{"compound": "ordered In0.4Al0.6As0.8Sb0.2", "space_group": "R3m", "method": "PET-OMat-S (machine-learned potential)", "GH [GPa]": 29.60, "E_Hill [GPa]": 75.18, "c11 [GPa]": 97.58, "c12 [GPa]": 34.43, "c13 [GPa]": 29.27, "c33 [GPa]": 108.9}
{"compound": "In3PAsSb", "space_group": "Cm", "method": "PET-OMAD-S (machine-learned potential)", "GH [GPa]": 24.12, "E_Hill [GPa]": 62.72, "polycrystalline Poisson's ratio ν (Hill average)": 0.300, "theoretical Vickers hardness (Hv, empirical model) [GPa]": 3.643, "aggregate compressional wave velocity VP [km s⁻¹]": 3.942, "vt (polycrystal) [km s⁻¹]": 2.107}
{"compound": "Ga6P3Sb2As", "space_group": "Pm", "method": "DFT-PBEsol", "GH [GPa]": 41.90, "E_Hill [GPa]": 104.3, "energy relative to the composition-weighted average of Ga2PAs and Ga2PSb in their Pm forms [meV/atom]": 14.13, "polycrystalline Poisson's ratio ν (Hill average)": 0.245, "theoretical Vickers hardness (Hv, empirical model) [GPa]": 6.327, "aggregate compressional wave velocity VP [km s⁻¹]": 4.997}
{"compound": "Si3GeSn2", "space_group": "Imm2", "method": "DFT-PBE", "GH [GPa]": 41.56, "E_Hill [GPa]": 101.1, "polycrystalline Poisson's ratio ν (Hill average)": 0.216, "theoretical Vickers hardness (Hv, empirical model) [GPa]": 6.276, "aggregate compressional wave velocity VP [km s⁻¹]": 5.225}
{"compound": "YIn3N4", "space_group": "Cmmm", "method": "PET-OMat-S (machine-learned potential)", "GH [GPa]": 85.59, "E_Hill [GPa]": 219.8, "polycrystalline Poisson's ratio ν (Hill average)": 0.284, "aggregate compressional wave velocity VP [km s⁻¹]": 6.137, "vt (polycrystal) [km s⁻¹]": 3.371, "θD from the mean sound velocity [K]": 470.0}
{"compound": "Mg3I5Cl", "space_group": "P31m", "method": "r2SCAN+D3(BJ)", "GH [GPa]": 9.84, "E_Hill [GPa]": 24.81, "energy relative to the composition-weighted average of MgI2 and MgCl2 in their P-3m1 forms [meV/atom]": 21.32, "polycrystalline Poisson's ratio ν (Hill average)": 0.260}
{"compound": "ordered GaTe0.25S0.25Se0.5", "space_group": "P3m1", "method": "MACE-MPA-0+D3(BJ) (machine-learned potential)", "GH [GPa]": 18.13, "E_Hill [GPa]": 45.69, "Γ-point frequency of the computational cell's topmost phonon branch [cm⁻¹]": 297.3, "energy relative to the composition-weighted average of Ga2TeSe and Ga2SSe in their P-6m2 forms [meV/atom]": 19.35, "polycrystalline Poisson's ratio ν (Hill average)": 0.260}
{"compound": "zinc-blende CdSe", "space_group": "F-43m", "method": "DFT-PBEsol", "GH [GPa]": 15.62, "E_Hill [GPa]": 42.63, "c11 [GPa]": 64.63, "c12 [GPa]": 46.61, "c44 [GPa]": 22.57, "polycrystalline Poisson's ratio ν (Hill average)": 0.365, "lab value": "CdSe (F-43m): Young's modulus 53 GPa (film, on GaSb (211)B substrate, nanoindentation); CdSe (P63mc): shear modulus 15 GPa (polycrystal, 298 K), Poisson's ratio 0.37"}
{"compound": "Sr4PtAu3As4", "space_group": "P63/mmc", "method": "MACE-MPA-0 (machine-learned potential)", "GH [GPa]": 33.16, "E_Hill [GPa]": 83.98, "c11 [GPa]": 132.7, "c12 [GPa]": 55.44, "c13 [GPa]": 28.62, "c33 [GPa]": 77.34}
{"compound": "Cd2TeS", "space_group": "P-4m2", "method": "PET-OMat-S (machine-learned potential)", "GH [GPa]": 15.02, "E_Hill [GPa]": 40.34, "energy relative to the composition-weighted average of CdTe and CdS in their F-43m forms [meV/atom]": 33.82, "polycrystalline Poisson's ratio ν (Hill average)": 0.343, "aggregate compressional wave velocity VP [km s⁻¹]": 3.493, "vt (polycrystal) [km s⁻¹]": 1.708}
{"compound": "ordered In0.2Ga0.8As", "space_group": "I-4", "method": "DFT-PBEsol", "GH [GPa]": 38.95, "E_Hill [GPa]": 97.72, "c11 [GPa]": 110.3, "c12 [GPa]": 39.95}
{"compound": "InAlAsBi", "space_group": "Cm", "method": "PET-OMat-S+D3(BJ) (machine-learned potential)", "GH [GPa]": 23.40, "E_Hill [GPa]": 60.29, "polycrystalline Poisson's ratio ν (Hill average)": 0.288, "aggregate compressional wave velocity VP [km s⁻¹]": 3.672, "vt (polycrystal) [km s⁻¹]": 2.003, "θD from the mean sound velocity [K]": 213.3}
{"compound": "CaPbB4C4", "space_group": "I422", "method": "DFT-PBEsol", "GH [GPa]": 75.11, "E_Hill [GPa]": 189.2, "Γ-point frequency of the computational cell's topmost phonon branch [cm⁻¹]": 1295, "polycrystalline Poisson's ratio ν (Hill average)": 0.259, "aggregate compressional wave velocity VP [km s⁻¹]": 6.918, "vt (polycrystal) [km s⁻¹]": 3.943}
{"compound": "ScSbSeTe2", "space_group": "R3m", "method": "PET-OMat-S+D3(BJ) (machine-learned potential)", "GH [GPa]": 20.80, "E_Hill [GPa]": 52.34, "c11 [GPa]": 73.83, "c12 [GPa]": 21.17, "c13 [GPa]": 20.71, "c33 [GPa]": 55.09}
{"compound": "ordered Cd0.2Mg0.6Zn0.2Te", "space_group": "Pm", "method": "PET-OMat-S (machine-learned potential)", "GH [GPa]": 13.41, "E_Hill [GPa]": 35.70, "Γ-point frequency of the computational cell's topmost phonon branch [cm⁻¹]": 269.9, "energy relative to the composition-weighted average of CdZn4Te5 and CdMg4Te5 in their Cm forms [meV/atom]": 6.352, "polycrystalline Poisson's ratio ν (Hill average)": 0.332, "aggregate compressional wave velocity VP [km s⁻¹]": 3.495}
{"compound": "ordered W0.5Mo0.5N", "space_group": "P3m1", "method": "SevenNet-0 (machine-learned potential)", "GH [GPa]": 32.01, "E_Hill [GPa]": 92.54, "c11 [GPa]": 333.6, "c12 [GPa]": 222.7, "c13 [GPa]": 225.6, "c33 [GPa]": 624.9}
{"compound": "ordered Ge0.7Sn0.2Si0.1", "space_group": "Imm2", "method": "GFN1-xTB (tight binding)", "GH [GPa]": 31.48, "E_Hill [GPa]": 82.07, "Γ-point frequency of the computational cell's topmost phonon branch [cm⁻¹]": 321.5, "energy relative to the composition-weighted average of Ge7Si3 and Ge7Sn3 in their Cm forms [meV/atom]": 5.849, "polycrystalline Poisson's ratio ν (Hill average)": 0.304, "theoretical Vickers hardness (Hv, empirical model) [GPa]": 4.753}
{"compound": "RhCoNiAl3", "space_group": "Immm", "method": "PET-OMat-S (machine-learned potential)", "GH [GPa]": 51.83, "E_Hill [GPa]": 141.1, "polycrystalline Poisson's ratio ν (Hill average)": 0.362, "aggregate compressional wave velocity VP [km s⁻¹]": 5.982, "vt (polycrystal) [km s⁻¹]": 2.784, "θD from the mean sound velocity [K]": 402.4}
{"compound": "FeCoNi", "space_group": "Imm2", "method": "MACE-MPA-0 (machine-learned potential)", "GH [GPa]": 72.19, "E_Hill [GPa]": 190.0, "lab value": "FeCoNi (alloy, Fm-3m): shear modulus 65 GPa (isotropic average from single-crystal sound velocities), Young's modulus 174 GPa (isotropic average from single-crystal sound velocities)"}
{"compound": "ordered Sn0.5Ge0.5Si2N4", "space_group": "Pm", "method": "PET-OMat-S (machine-learned potential)", "GH [GPa]": 82.70, "E_Hill [GPa]": 216.0}
{"compound": "Zr3Ru2WSi3", "space_group": "Amm2", "method": "MACE-MPA-0 (machine-learned potential)", "GH [GPa]": 90.40, "E_Hill [GPa]": 234.2, "Γ-point frequency of the computational cell's topmost phonon branch [cm⁻¹]": 380.0}
{"compound": "B1 CdO", "method": "DFT-PBEsol", "remark": "doubtful", "GH [GPa]": 47.09, "E_Hill [GPa]": 127.5, "c11 [GPa]": 210.1, "c12 [GPa]": 113.2, "c44 [GPa]": 46.21, "polycrystalline Poisson's ratio ν (Hill average)": 0.354}
{"compound": "In2Ga3AlSb6", "space_group": "Pm", "method": "SevenNet-0 (machine-learned potential)", "GH [GPa]": 13.89, "E_Hill [GPa]": 37.28, "Γ-point frequency of the computational cell's topmost phonon branch [cm⁻¹]": 282.4, "energy relative to the composition-weighted average of In5AlSb6 and Ga5AlSb6 in their Pm forms [meV/atom]": 3.612}
{"compound": "PdNi", "space_group": "C2/m", "method": "EAM (force field)", "GH [GPa]": 44.43, "E_Hill [GPa]": 121.7, "polycrystalline Poisson's ratio ν (Hill average)": 0.369, "aggregate compressional wave velocity VP [km s⁻¹]": 4.528, "vt (polycrystal) [km s⁻¹]": 2.062, "θD from the mean sound velocity [K]": 293.4}